First-principles data

In experiments on bulk CoFe (phase not stated), the band gap is 0 eV (metallic, no gap).
Task: estimate the r²SCAN result for a (110)-oriented surface of B2 CoFe (film thickness 16.1 Å).
Answer: calculated bandgap energy 0.00 eV

Task: estimate the rev-vdW-DF2 result for Tl2ClI (Amm2, #38).
Answer: calculated bandgap energy 1.52 eV

Q: What does PBEsol give for PbSO3 (P21/m, #11)?
A: The calculated bandgap energy is 3.26 eV.

In the lab, bulk CdIn2Se4 (α, P-42m) shows a band gap of 1.55 eV (indirect, photoconductivity).
Task: estimate the HSE06@PBE result for the (101) surface of CdIn2Se4 (I-42m) (10.6 Å film).
Answer: calculated bandgap energy 1.78 eV

Q: What does PBEsol give for a (110) film of InP (about 10 Å thick)?
A: The calculated bandgap energy is 0.98 eV.

Task: estimate the HSE06@PBE result for SiCO4 (C2221, #20).
Answer: calculated bandgap energy 8.58 eV

Q: What does r²SCAN give for MnFe2Pd3Ni6 (Pm, #6)?
A: The calculated bandgap energy is 0.00 eV.

Task: estimate the PBEsol+D3 result for a nanosheet of Ga2TeSe.
Answer: calculated bandgap energy 1.13 eV

Measurements on SiC (F-43m) find a band gap of 2.2 eV (β (cubic, diamond-type)).
Task: estimate the HSE03 result for 3C-SiC.
Answer: calculated bandgap energy 2.04 eV

Measurements on Cd0.2Zn0.8Se (alloy, zincblende, F-43m) find a band gap of 2.37 eV (film, 300 K, spectroscopic ellipsometry).
Q: What does PBEsol+D3(BJ) give for CdZn4Se5 (Cm, #8)?
A: The calculated bandgap energy is 0.82 eV.

As measured, InGaS3 (P61) has a band gap of 2.73 eV (imaging spectroscopic ellipsometry).
Task: estimate the PBE result for InGaS3 (R3c, #161).
Answer: calculated bandgap energy 0.61 eV

Task: estimate the HSE06@PBE result for LuTaO4 (I41/amd, #141).
Answer: calculated bandgap energy 5.98 eV

Q: What does PBEsol give for CsKSiF6 (F-43m, #216)?
A: The calculated bandgap energy is 7.16 eV.

Q: What does LDA give for the (11-20) surface of Cd3S2Se (P3m1) (6.4 Å film)?
A: The calculated bandgap energy is 1.51 eV.

Task: estimate the HSE06 result for a sheet of BiSbSeTe2 (R3m) (1 layer).
Answer: calculated bandgap energy 1.14 eV

Task: estimate the PBE0@PBE result for YIn2N3 (Immm, #71).
Answer: calculated bandgap energy 1.98 eV